hcp Y (space group P63/mmc)
functional: PET-OMat-S (machine-learned potential)
V/N: 32.9 Å^3/atom
experimental value: volume = 33.79 Å³/atom (diffraction)

ordered Mg0.5Zn0.5O (space group Pmc2_1)
functional: DFT (PBE)
V/N: 12.3 Å^3/atom

Ni2IrFe (space group Pmm2)
functional: MACE-MPA-0 (machine-learned potential)
V/N: 12.2 Å^3/atom

ordered Mg0.75Zn0.25O (space group Pmmm)
functional: PBE+D3
V/N: 9.5 Å^3/atom

TaNbW2 (space group C2/m), C2/m order with 44% unlike pairs
functional: PET-OMAD-S (machine-learned potential)
V/N: 16.5 Å^3/atom

Te (space group C2/m)
functional: DFT (PBE)
V/N: 32.8 Å^3/atom
experimental value: Te (P3121): volume = 33.94 Å³/atom (diffraction)

GaAl (space group Cmmm)
functional: DFT (PBEsol)
V/N: 16.9 Å^3/atom

TiSnO2Se (space group Pmm2), at p = 10 GPa
functional: DFT (PBEsol)
V/N: 14.6 Å^3/atom

ordered ZnS0.5Se0.5 (space group P-4m2), under uniaxial strain of -1.5% in the [100] direction
functional: DFT (PBEsol)
V/N: 20.6 Å^3/atom

hcp Cd
functional: PBEsol+D3(BJ)
V/N: 19.8 Å^3/atom
experimental value: volume = 21.59 Å³/atom (diffraction)

L12 PdFe3
functional: DFT (PBEsol)
V/N: 12.4 Å^3/atom
experimental value: volume = 13.91 Å³/atom (diffraction)

NbZrHf2O8 (space group Pmm2), ε_biax = -0.75% in the (001) plane
functional: DFT (PBE)
V/N: 11.1 Å^3/atom

Ba2Si (space group Fm-3m)
functional: DFT (PBE)
V/N: 42.4 Å^3/atom

C5Si (space group P3m1), +1.5% biaxial strain in the (0001) plane
functional: PET-OMat-S (machine-learned potential)
V/N: 7.5 Å^3/atom

ordered In1.5Ga1.5NAs2 (space group Pm)
functional: vdW-DF
V/N: 23.3 Å^3/atom

Cu2Co3 (space group C2/m)
functional: MACE-MPA-0 (machine-learned potential)
V/N: 11.4 Å^3/atom